First-principles data

We ran DFT-PBEsol on N on the O site (5-fold site) in rhombohedral ordered Ba0.5Sr0.5TiO3 [R3m] (N doping level: 8.33%) and found that its unit-cell edge length a is 5.587 Å, its lattice parameter c is 13.71 Å, its average bond length at the dopant site (2 nearest neighbors) is 1.992 Å and its atomic volume change ΔΩ/Ω0 is 0.607 %.

We ran r2SCAN+rVV10 on Sb on the Nb site (next to 4 S and 2 Se) in orthorhombic NbWSSe3 [Pmm2] (substituted fraction x = 1/4) and found that its unit-cell edge length a is 3.399 Å, its unit-cell parameter b is 12.74 Å, its lattice parameter c is 5.942 Å, its average bond length at the dopant site (6 nearest neighbors) is 2.647 Å and its atomic volume change ΔΩ/Ω0 is 3.210 %.

We ran DFT-PBE on Si on the As site in tetragonal Pt5CdAs [P4/mmm] (substituted fraction x = 1/4) and found that its unit-cell edge length a is 4.009 Å, its lattice parameter c is 7.261 Å, its average bond length at the dopant site (8 nearest neighbors) is 2.479 Å and its atomic volume change ΔΩ/Ω0 is -0.770 %.

When Mo on the Ti site in monoclinic TiAu4 [C2/m] (substituted fraction x = 1/6) is calculated with DFT-PBE, the unit-cell edge length a is 9.287 Å, the unit-cell parameter b is 4.030 Å, the lattice parameter c is 6.572 Å, the average bond length at the dopant site (12 nearest neighbors) is 2.904 Å and the atomic volume change ΔΩ/Ω0 is 0.255 %.

We ran PBE+D3(BJ) on monoclinic Sn3S4Se2 [C2/m] and found that its unit-cell edge length a is 13.52 Å, its unit-cell parameter b is 3.723 Å, its lattice parameter c is 8.689 Å, its theoretical density is 5.023 g cm⁻³, its mean nearest-neighbour distance is 2.603 Å and its interaxial angle β in the conventional cell is 103.8 °.

When Pb on the Ga site in tetragonal ordered Ga0.25Al0.75N [P-42m] (doped at 1 in 4, biaxially strained by -3% in the (001) plane) is calculated with DFT-PBEsol, the unit-cell edge length a is 4.275 Å, the lattice parameter c is 4.650 Å, the average bond length at the dopant site (4 nearest neighbors) is 2.219 Å and the atomic volume change ΔΩ/Ω0 is 2.346 %.

We ran DFT-PBEsol on O on the H site in hexagonal LaH2F [P6/mmm] (O doping level: 4.17%) and found that its unit-cell edge length a is 4.151 Å, its lattice parameter c is 4.610 Å, its average bond length at the dopant site (6 nearest neighbors) is 2.388 Å and its atomic volume change ΔΩ/Ω0 is 0.653 %.

We ran DFT-r2SCAN on stibiocolumbite (SbNbO4) and found that its unit-cell edge length a is 5.566 Å, its unit-cell parameter b is 4.936 Å and its lattice parameter c is 11.91 Å. Measurements on it find a = 5.557, b = 4.932, c = 11.795 Å (diffraction, on the paper's own axes).

When monoclinic ordered Si2.5Ge0.5N4 [Pm] is calculated with DFT-PBEsol, the unit-cell edge length a is 7.700 Å, the unit-cell parameter b is 2.948 Å and the lattice parameter c is 7.729 Å.

When orthorhombic CdB4Sn [Pmmm] is calculated with DFT-r2SCAN, the unit-cell edge length a is 3.114 Å, the unit-cell parameter b is 4.232 Å and the lattice parameter c is 5.412 Å.

When tetragonal ordered Sn0.5Ge0.5S2 [I-4] is calculated with DFT-PBEsol, the unit-cell edge length a is 5.692 Å, the lattice parameter c is 9.419 Å, the theoretical density is 3.478 g cm⁻³, the mean nearest-neighbour distance is 2.262 Å and the average distance between S and its 2 nearest neighbours is 2.324 Å.

We ran PBE+D3(BJ) on Sb on the S site in hexagonal MoSSe [P-6m2] (substituted fraction x = 1/8) and found that its unit-cell edge length a is 3.238 Å, its lattice parameter c is 12.31 Å, its average bond length at the dopant site (3 nearest neighbors) is 2.716 Å and its atomic volume change ΔΩ/Ω0 is 1.091 %.

When Rh2O3(II)-type In2O3 is calculated with DFT-PBEsol, the unit-cell edge length a is 7.977 Å, the unit-cell parameter b is 5.528 Å and the lattice parameter c is 5.615 Å. As measured, it has a = 7.929, b = 5.482, c = 5.59 Å (powder, on the paper's own axes).

We ran DFT-PBEsol on Au on the Zn site in LiNbO3-type ZnTiO3 [R3c] (substituted fraction x = 1/8) and found that its unit-cell edge length a is 5.110 Å, its lattice parameter c is 13.78 Å, its average bond length at the dopant site (6 nearest neighbors) is 2.282 Å and its atomic volume change ΔΩ/Ω0 is 1.655 %.

When N substituting for C (next to 1 Hf and 3 Mo) in Hf2MoSiC4 [P3m1] (1 in 16) is calculated with DFT-PBEsol, the unit-cell edge length a is 3.320 Å, the lattice parameter c is 11.22 Å, the average bond length at the dopant site (4 nearest neighbors) is 2.048 Å and the atomic volume change ΔΩ/Ω0 is -0.361 %.

When O on the N site (site 6 of 6) in trigonal Ta3Mo2CrN6 [P3m1] (O doping level: 16.7%) is calculated with DFT-PBEsol, the unit-cell edge length a is 2.836 Å, the lattice parameter c is 17.18 Å, the average bond length at the dopant site (6 nearest neighbors) is 2.277 Å and the atomic volume change ΔΩ/Ω0 is 0.498 %.